{"formula": "Cd2SSe", "sg": "No. 156", "xc": "DFT-HSE06", "theoretical E_gap [eV]": 1.78}
{"formula": "Pt2Ni2GeSi", "sg": "P-6m2", "xc": "DFT (LDA)", "theoretical E_gap [eV]": 0.00}
{"formula": "Zn3S2Se", "sg": "No. 156", "case": "+2% (0001) biaxial strain", "xc": "HSE06@PBE", "theoretical E_gap [eV]": 2.56}
{"formula": "hexagonal Gd2O3", "sg": "No. 164", "case": "-0.5% (0001) biaxial strain", "xc": "DFT-PBEsol", "theoretical E_gap [eV]": 3.01, "experiment": "unstrained Gd2O3 (Ia-3): band gap = 5.5 eV"}
{"formula": "In2PBr", "case": "free-standing 2D crystal, in-plane ε_xx = ε_yy = +1.2%", "xc": "HSE06@PBE", "remark": "doubtful: the k-points may have missed a band edge, or a crossing of bands", "theoretical E_gap [eV]": 0.54}
{"formula": "SnGeSi2O8", "sg": "No. 6", "case": "ε_[001] = +1.6%, uniaxial", "xc": "PBE0@PBE", "theoretical E_gap [eV]": 4.98}
{"formula": "B1 RbH", "case": "+1.5% biaxial (001) strain at constant perpendicular cell length", "xc": "HSE06@PBE", "theoretical E_gap [eV]": 3.83, "experiment": "unstrained RbH (Fm-3m): band gap = 4.91 eV (powder, optical transmission)"}
{"formula": "Zn2ScTe3F", "sg": "No. 187", "xc": "DFT-PBEsol", "theoretical E_gap [eV]": 0.00}
{"formula": "Cu5Ag3O4", "sg": "No. 8", "xc": "vdW-DF-cx", "theoretical E_gap [eV]": 0.31}
{"formula": "SnGe7SSe7", "sg": "No. 6", "xc": "HSE06@PBE", "theoretical E_gap [eV]": 1.21}
{"formula": "SnZrSe2Te2", "case": "free-standing 2D crystal", "xc": "DFT-PBE", "theoretical E_gap [eV]": 0.00}
{"formula": "NbPb2ScO6", "sg": "No. 123", "xc": "DFT-PBE", "theoretical E_gap [eV]": 1.43, "experiment": "NbPb2ScO6 (alloy, Pm-3m): band gap = 3.2 eV (optical absorption edge)"}
{"formula": "Sn3Ge3N8", "sg": "R3", "xc": "PBE+D3", "theoretical E_gap [eV]": 0.53}
{"formula": "SnS2O6", "sg": "No. 205", "xc": "mBJ", "theoretical E_gap [eV]": 3.91}
{"formula": "PtS2", "sg": "P-3m1", "case": "+2% biaxial strain in the (0001) plane, other dimensions held", "xc": "r²SCAN+rVV10", "remark": "doubtful: it relaxed to a cell whose proportions differ from the given one's by over 8%", "theoretical E_gap [eV]": 0.73, "experiment": "unstrained PtS2 (P-3m1): band gap = 0.95 eV"}
{"formula": "ZnMgO2", "sg": "No. 8", "case": "Cm configuration, 50% heteroatomic pairs", "xc": "DFT-HSE06", "theoretical E_gap [eV]": 3.64, "experiment": "Mg0.5Zn0.5O (alloy): band gap = 4.5 eV (film, metastable solid solution)"}
{"formula": "Ge3Sb2S3Te3", "sg": "No. 8", "case": "-0.75% (100) biaxial strain", "xc": "DFT (LDA)", "theoretical E_gap [eV]": 0.33}
{"formula": "Cr2Nb2CN", "sg": "No. 99", "case": "-4.5% axial strain along [100] at fixed cross-section", "xc": "DFT-r2SCAN", "theoretical E_gap [eV]": 0.00}
{"formula": "PdPtFe2", "sg": "No. 123", "case": "-1% (100) biaxial strain", "xc": "DFT-PBE", "theoretical E_gap [eV]": 0.00}
{"formula": "cubic ScN", "xc": "PBEsol+SOC", "theoretical E_gap [eV]": 0.00, "experiment": "band gap = 0.9 eV"}
{"formula": "Pt2Ir", "sg": "No. 71", "case": "+3% (001) biaxial strain", "xc": "DFT (LDA)", "theoretical E_gap [eV]": 0.00}
{"formula": "Na2SbNbO6", "sg": "No. 148", "xc": "DFT-PBEsol", "remark": "doubtful", "theoretical E_gap [eV]": 2.65}
{"formula": "Ti3N2P2", "sg": "No. 11", "xc": "r²SCAN+rVV10", "theoretical E_gap [eV]": 0.00}
{"formula": "Sn2CdCaO6", "sg": "No. 146", "xc": "HSE06@PBE", "theoretical E_gap [eV]": 3.19}